DFT results

## Tl2TeCl6 (Fm-3m), +1.5% biaxial strain in the (001) plane
DFT-LDA results
computed Eg^dir: 2.421 eV

## ZnCdLi2P2 (R3m), +2% biaxial strain in the (0001) plane
HSE06@PBE results
computed Eg^dir: 1.639 eV

## Ba2ZrTiO6 (P4/mmm)
DFT (PBEsol) results
me*: 0.58 mₑ

## zinc-blende mercuric selenide
RPBE results
computed band gap: 0.00 eV
lab value: band gap = 0.0 eV (zero-gap material)

## Cu3Co3Mg2C2 (P-4m2), at 5 GPa
DFT (PBEsol) results
computed band gap: 0.00 eV

## PbGe2WO8 (Cmm2)
DFT (PBEsol) results
mean atomic volume: 11.5 Å³/atom

## TaNbN2 (P-3m1), on the lattice of HfTaN2
DFT (PBEsol) results
average electron speed at the Fermi level: 3.862 10⁵ m/s

## HgSiBi2 (P3m1), at 3 GPa
revPBE results
DOS near EF (about ±0.2 eV): 0.497 states/eV per atom

## SnGeS2 (P4/mmm)
DFT (PBEsol) results
incompressibility: 65 GPa

## H2Sb2ZrO6 (P-3m1)
HSE06 hybrid DFT results
computed band gap: 4.85 eV

## AlInCdO4 (R3m)
LAK results
E_form: -2.24 eV/atom

## lanthanum copper oxysulfide (P4/nmm), -1% biaxial strain in the (001) plane
HSE06 hybrid DFT results
computed Eg^dir: 2.911 eV
lab value: unstrained LaCuOS (P4/nmm): band gap = 3.1 eV